DFT results

Rb$_{2}$LiBO$_{3}$ in C2, #5 by HSE06 => calculated smallest direct gap 5.24 eV, calculated SOC-corrected band gap 5.24 eV
G-phase Ti$_{6}$Co$_{16}$Si$_{7}$ by r2SCAN => Co–Si nearest-neighbor distance 2.26 Å, Ti–Co nearest-neighbor distance 2.69 Å
HfMoGa$_{6}$ in P4/mmm, #123 by r2SCAN => V/N 15.8 Å^3/atom
CuFeCr$_{2}$O$_{7}$ in P1, #1 by r²SCAN+U => magnetization 0.27 T
Ca3Mn2Ge3O12 in I41/a by r²SCAN+U => electron mass m* in the basal (ab) plane 9.1 m0
KSbP2S6 in P21 by HSE06 => calculated band-gap energy 3.17 eV; vs expt.: band gap = 2.9 eV (powder, 295 K, UV-vis diffuse reflectance)
InAlTe3 in P21/c by r²SCAN+rVV10 => absolute value of eQV_zz/h at the aluminum nucleus 2.80 MHz, highest zero-field quadrupole resonance frequency of the Al nuclei 0.790 MHz
NbRu$_{2}$Cu in P4/mmm, #123 by r2SCAN => V/N 14.0 Å^3/atom
Pd$_{2}$Pt$_{8}$Cu in C2/m, #12 by r2SCAN => intensity reflection coefficient at 450 nm 70 %, intensity reflection coefficient at 550 nm 74 %, intensity reflection coefficient at 633 nm 76 %, intensity reflection coefficient at 650 nm 77 %
Ti$_{4}$InGaN$_{2}$ in P$\bar{6}$m2, #187 by r2SCAN => absolute value of eQV_zz/h at the gallium nucleus 61.4 MHz, highest zero-field quadrupole resonance frequency of the Ga nuclei 30.7 MHz, V$_{zz}$(N) 0.09 ×10²¹ V/m², asymmetry parameter η of the N EFG tensor 0.00, absolute value of eQV_zz/h at the nitrogen nucleus 0.044 MHz, highest zero-field quadrupole resonance frequency of the N nuclei 0.033 MHz
Y$_{2}$Ir$_{4}$InSn$_{3}$ in P$\bar{4}$m2, #115 by r2SCAN => E$_{form}$ -0.56 eV per atom
CaBiO3 in C2/m by r2SCAN => calculated spin-orbit-corrected direct band-gap energy 1.39 eV
NiCuZn$_{2}$ in Pmmn, #59 by r2SCAN => interband ε$_{2}$ at 3 eV 12, interband ε$_{2}$ at 5 eV 7.3
ScPd$_{5}$ in Cmmm, #65 by r2SCAN => plasma energy ħω_p 4.60 eV, root-mean-square Fermi velocity 4.42 ×10⁵ m/s, ρλ 11.7 ×10⁻¹⁶ Ω m², minimum plasma energy ħω_p 4.20 eV, maximum Drude plasma frequency 4.94 eV, ρ × λ (best axis) 10.7 ×10⁻¹⁶ Ω m²
Ti3CoZn2 in P4/mmm by r2SCAN => average interband ε₂ between 800 and 2500 nm 29
TbRh2Ge2 in I4/mmm by r2SCAN (remark: metallic, and in good metals electrons carry most of the heat) => Pugh ratio (K/G) 2.02, compressional wave velocity 5.00 km s⁻¹, shear sound velocity 2.73 km s⁻¹, average sound velocity 3.04 km s⁻¹, Debye temp. 350 K, minimum lattice contribution to the thermal conductivity 0.87 W/m-K
Ba6PdAg2N in P21/c by r2SCAN => number of 2p electrons per nitrogen atom in filled states 4.8, DOS-weighted average of E − E$_{F}$ over occupied N 2p states -1.73 eV
RbNa$_{2}$PtF$_{8}$ in P2/m, #10 by r2SCAN => V/N 15.9 Å^3/atom
TaPdB in Cmcm, #63 by r2SCAN => Ta 5d partial density of states at the Fermi level per eV per Ta atom 0.61, Pd 4d partial density of states at the Fermi level per eV per Pd atom 0.23, B 2p partial density of states at the Fermi level per eV per B atom 0.066
Ti4SiN2 in Cmcm by r2SCAN => plasma energy ħω_p 3.03 eV, root-mean-square Fermi velocity 2.90 ×10⁵ m/s, ρλ 16.5 ×10⁻¹⁶ Ω m², minimum plasma energy ħω_p 2.04 eV, maximum Drude plasma frequency 3.87 eV, ρ × λ (best axis) 10.3 ×10⁻¹⁶ Ω m²
RbSb(SO4)2 in R32 by r2SCAN => number of 3p electrons per sulfur atom in filled states 1.2, centroid of the occupied S 3p PDOS (E$_{VBM}$ = 0) -6.47 eV, number of 2p electrons per oxygen atom in filled states 4.9, centroid of the occupied O 2p PDOS (E$_{VBM}$ = 0) -3.34 eV
TiTeSe$_{4}$ in P2/m, #10 by r²SCAN+rVV10 => effective mass of electrons in the layer plane 0.55 m0, electron DOS mass m$_{de}$ 3.3 m0, 300 K effective density of conduction-band states N$_{C}$ 1.5e+20 cm⁻³, energy difference between the first and second conduction bands 0.00 eV, hole eff. mass 0.20 m0, intralayer hole effective mass 0.15 m0
CeNiAl in P$\bar{6}$2m, #189 by r2SCAN => interband ε$_{2}$ at 3 eV 18, interband ε$_{2}$ at 5 eV 7.3
Sr$_{2}$CoPdO$_{5}$ in Cmc2$_{1}$, #36 by HSE06 => calculated band-gap energy 1.26 eV